Calculated properties

GaTiN2 (space group Pnma) was studied in DFT (r2SCAN) (remark: the magnetic order is undecided), where its largest atomic magnetic moment equals 0.37 μB, its saturation magnetic polarisation J_s equals 0.00 T, its modulus of the electron spin polarization P(E_F) equals 0.00 % and its energy by which FM order is favored over the best competing order equals -1 meV per magnetic atom. Within DFT (r2SCAN), Cs2Cr3Se4 (space group Cm) (remark: the magnetic order is undecided) is found to have a largest atomic magnetic moment of 3.38 μB, a saturation magnetic polarisation J_s of 0.00 T and an energy by which FM order is favored over the best competing order of -111 meV per magnetic atom. Li2Y2Ge2Mo9O24 (space group R3m) was studied in r2SCAN+rVV10, where its E_f equals -2.32 eV per atom. B5O3N3 (space group Ama2) was studied in DFT (r2SCAN), where its bulk modulus equals 85 GPa. The (111) surface of Pt2Al3Si (space group Pn-3m) was studied in DFT (PBEsol), where its surface formation energy equals 1.33 J m⁻². Nb2PdSn2 (space group Pmna) was studied in DFT (r2SCAN), where its cell volume per atom equals 19.7 Å^3/atom. IrCoO3 (space group P-1) was studied in r2SCAN+U, where its largest atomic magnetic moment equals 2.53 μB, its saturation magnetic polarisation J_s equals 0.00 T and its energy by which FM order is favored over the best competing order equals -14 meV per magnetic atom. ZnBeSb2 (space group P42/mmc) was studied in r2SCAN+rVV10, where its E_f equals 0.27 eV per atom. Nb4TiTe2S6 (space group P-1) was studied in DFT (r2SCAN) (remark: the magnetic order is undecided), where its largest atomic magnetic moment equals 0.79 μB, its saturation magnetic polarisation J_s equals 0.04 T, its modulus of the electron spin polarization P(E_F) equals 10 % and its energy by which FM order is favored over the best competing order equals 0.0 meV per magnetic atom. Within r2SCAN+U, NiAl2O5 (space group P21/c) is found to have a calculated E_gap of 3.17 eV. Within DFT (r2SCAN), NiV2H6 (space group C2/m) is found to have a calculated E_gap of 0.00 eV. Within PBEsol+DMFT at 600 K with a fixed double counting, paramagnetic, Co8Cu9Se16 (space group I-42m) (double counting: fixed, bands: pbesol, kelvin: 600) is found to have a DMFT gap in the paramagnetic phase of 0.0 eV, a ratio of the DMFT effective mass to the band mass of 1.60, a DMFT-calculated electronic heat capacity coefficient per f.u. of 114.7 mJ/(mol K²), a largest long-lived local moment along one axis in paramagnetic DMFT of 0.74 μB and a maximum root-mean-square z component of the instantaneous local moment in DMFT of 1.62 μB. Within AFQMC on the volume (with the RPA's size correction), chalcopyrite CdGeAs2 (space group I-42d) is found to have a B_0 (AFQMC) of 68 GPa, a V_AFQMC of 24.89 Å^3/atom and an AFQMC volume correction of -0.1 %. When it is measured, the bulk modulus is 70 GPa. BiNi2Fe (space group Pmna) was studied in r2SCAN+rVV10, where its density equals 9.17 g/cm^3, its signed distance to the hull of all other phases (positive above) equals 37 meV per atom, its crystal binding energy relative to isolated atoms equals 4.38 eV per atom and its electronic DOS g(E_F) equals 0.43 per eV per atom. Within DFT (r2SCAN), BeMn2Si3 (space group P4mm) is found to have a cell volume per atom of 10.5 Å^3/atom. VSCl (space group C2/m) was studied in r2SCAN+rVV10, where its density equals 3.28 g/cm^3, its signed distance to the hull of all other phases (positive above) equals 0 meV per atom and its crystal binding energy relative to isolated atoms equals 4.56 eV per atom. Within DFT (r2SCAN), GaHfN2 (space group P63/mmc) is found to have a magnetic moment per atom of 0.00 μ_B/atom. Within hybrid DFT (HSE06), iron dioxide (space group I-42d) is found to have a calculated E_gap of 1.06 eV. Within r2SCAN+rVV10, NiIn2Te4 (space group R-3m) is found to have a bulk modulus of 29 GPa. lithium manganate (space group P213) was studied in r2SCAN+U, where its bulk modulus equals 133 GPa. As measured, LiMn2O4 (cubic spinel, Fd-3m) has a bulk modulus of 119 GPa (powder, 300 K, high-pressure synchrotron XRD). Within DFT (r2SCAN), V4TaN5 (space group P-6m2) is found to have a magnetic moment per atom of 0.00 μ_B/atom. Within DFT (r2SCAN), Ga2MoSi (space group P1) is found to have an E_f of -0.13 eV per atom. Mo2VN4 (space group P21212) was studied in DFT (r2SCAN), where its E_f equals -0.76 eV per atom. HgGe2Bi2 (space group P1) was studied in r2SCAN+rVV10, where its cell volume per atom equals 29.4 Å^3/atom. Within PBEsol+DMFT at 600 K with a fixed double counting, Al3Ni2Cu3S8 (space group P1) (double counting: fixed, bands: pbesol, kelvin: 600) is found to have a magnetic-ion contribution to the states at the poorer edge of the DMFT gap (0 if there is no gap or a wide band sets it) of 0.00 %. Li2C2O4·10H2O (space group P-1) was studied in r2SCAN+rVV10, where its density equals 1.62 g/cm^3, its signed distance to the hull of all other phases (positive above) equals 36 meV per atom and its crystal binding energy relative to isolated atoms equals 3.96 eV per atom. Al3Fe6Mn (space group P21/m) was studied in DFT (r2SCAN), where its magnetic moment per atom equals 1.78 μ_B/atom. Within r2SCAN+rVV10, PtMgSc3P5 (space group R3m) is found to have an E_f of -1.21 eV per atom. Within DFT (r2SCAN), lithium perchlorate (110) (space group Pnma) is found to have a surface formation energy of 0.19 J m⁻². Within hybrid DFT (HSE06), seifertite (silicon dioxide) (space group Pbcn) is found to have a calculated E_gap of 7.86 eV. Experiment gives SiO2 (phase not stated) a band gap of 9.0 eV (300 K). barium disilicide (space group P21/m) was studied in LAK, where its magnetic moment per atom equals 0.00 μ_B/atom. Ra2SiO4 (space group P213) was studied in DFT (r2SCAN) (remark: the crystal is unstable), where its energy released on reaction with ice equals 0.25 eV per molecule.